Computed values

| Formula | Case | Theory | Cell volume per atom [Å^3/atom] | measured |
|---|---|---|---|---|
| 3R graphite (carbon) | under 2 GPa pressure | GFN1-xTB (tight binding) | 8 | C (R-3m) at ambient pressure: volume 8.74 Å³/atom (diffraction) |